First-principles data

PBE+U gives AgMn₃NbO₆ (No. 167) a maximum local spin moment of 4.600 μ_B.

r²SCAN predicts that Zr₂CSe (No. 194) (same cell size and shape as Zr₂CS) has a mean nearest-neighbor separation of 2.409 angstrom and an average of the 6 shortest interatomic distances from the Se site of 2.722 angstrom.

r²SCAN predicts that Li2SrSnS4 (I-42m) has a calculated Eg^dir of 2.980 eV. Measurements on it find a band gap of 3.1 eV (tetragonal).

PET-MAD-S 1.6 (machine-learned potential) gives Al2NP (P4/mmm) a wavenumber of the lowest-lying optical phonon at the Brillouin zone centre (negative if imaginary) of -315.3 cm-1.

WC predicts that a 2D sheet of GeS (germanium monosulfide) has an ionization energy of 4.71 eV.

SevenNet-l3i5 (machine-learned potential) gives CaPd₂As₂ (No. 139) an average volume per atom of 19.5 Å³ per atom.

GLLB-SC gives gamma-TaNO ((001) biaxial strain, ε = +3%) a calculated Eg^dir of 4.148 eV. Measurements on unstrained TaNO (C2/m) find a smallest direct gap of 2.59 eV (powder, optical).

r²SCAN gives Cr2As (P4/nmm) (+1% biaxial strain in the (001) plane) (remark: doubtful) a magnetic moment per atom of 0.00 μB/atom.

MACE-MPA-0 (machine-learned potential) predicts that Ti₄C₃N (No. 166) ((0001) biaxial strain, ε = +1.5%) has a strain energy of 7.994 meV atom⁻¹ and a half-trace of the in-plane stress tensor (compression negative) of 8.332 GPa.

r²SCAN gives L12 TaIr₃ an E_form of -0.75 eV per atom.

SevenNet-l3i5 (machine-learned potential) gives Pb₆SeTe₅ (No. 164) (+2% uniaxial strain parallel to [112̄0]) a strain energy of 1.712 meV atom⁻¹ and a uniaxial stress (tension positive) of 0.798 GPa.

GGA-PBE gives Ge₂N₂O (No. 36) an average volume per atom of 14.4 Å³ per atom. Experimentally, it has a volume of 13.68 Å³/atom (diffraction).

GGA-PBE gives MgHfO₃ (magnesium hafnate) (No. 12) an average of the 4 shortest interatomic distances from the Hf site of 1.962 angstrom.

GGA-PBE predicts that Ta₄Co₇Cu (No. 12) ((100) biaxial strain, ε = +0.5%) has a DOS within ~0.4 eV of EF of 1.349 states/eV per atom.

PET-OMat-S+D3(BJ) (machine-learned potential) gives rock-salt NaCl (Fm-3m) (at 3 GPa) an average volume per atom of 19.8 Å³ per atom. Measurements on NaCl (Fm-3m) at ambient pressure find a volume of 22.43 Å³/atom (298 K, diffraction).

GW (G0W0@PBE) predicts that B₂SbAs (No. 115) has a calculated Eg of 1.29 eV.